- Nb3Co2Cu [P-3m1], +2% uniaxial strain along [11-20]: AM05 calculated band gap 0.0 eV
- V3N [P6_322]: MS-B86bl formation energy per atom -0.6 eV per atom
- Hf2TiMnAl3 [P6mm]: DFT (r2SCAN) (remark: doubtful) lattice constant a 5.220 Å, c 5.125 Å, volumetric mass density 7.423 g cm⁻³, avg. NN distance rNN 2.668 Å, shortest center-to-vertex distance in the Hf coordination polyhedron 2.960 Å, maximum first-shell bond length around hafnium 3.281 Å
- Lu4SnC2As [P-6m2]: DFT (PBEsol) (remark: without LO-TO splitting) highest phonon wavenumber at q = 0 (without LO–TO splitting) 514 cm-1
- Hg2Zn2Se3Te [P-4m2]: DFT (LDA) formation energy per atom -0.4 eV per atom
- antiperovskite Ni3CuN: DFT (r2SCAN) volumetric mass density 8.325 g cm⁻³, avg. NN distance rNN 2.002 Å, lattice constant a 3.699 Å, mean bond length between the Ni site and its 2 nearest neighbours 1.849 Å [observed: a = 3.742 Å (polycrystal)]
- lithium fluoride: hybrid DFT (HSE06) calculated band gap 11.5 eV [observed: band gap = 13.7 eV (single crystal, direct)]
- MoCo4Rh2Ga [P4/mmm]: DFT (PBEsol) density of states within about 0.4 eV of the Fermi energy 1.127 states/eV per atom, Voigt–Reuss–Hill shear modulus 132.2 GPa, Hill-averaged Young's modulus 338.9 GPa, second-order elastic constant C11 465.8 GPa, second-order elastic constant C12 114.4 GPa, second-order elastic constant C13 195.5 GPa
- Na2HgSnS3Te [Cm]: DFT (PBEsol) average volume per atom 27 Å^3/atom
- L12-ordered Fe3Pt: hybrid DFT (HSE06) average volume per atom 14 Å^3/atom [observed: volume = 14.49 Å³/atom (diffraction)]
- Ta2VC2Si [I4mm]: MACE-MPA-0 (machine-learned potential) average volume per atom 13 Å^3/atom
- GeSiC [Imm2], -1.5% uniaxial strain along [100]: PET-OMAD-S (machine-learned potential) average volume per atom 14 Å^3/atom